Computed values

Sb2Se2Te (R-3m), +1% biaxial strain in the (0001) plane; PBE0@PBE; calculated E$_{g}$ (direct) 0.837 eV
BaO$_{6}$SrTi$_{2}$ (Pm, no. 6), ε$_{biax}$ = +2.4% in the (100) plane; HSEsol; calculated E$_{g}$ (direct) 3.716 eV; vs observed: BaO6SrTi2 (alloy, Pm-3m): smallest direct gap = 3.96 eV (film, optical transmittance)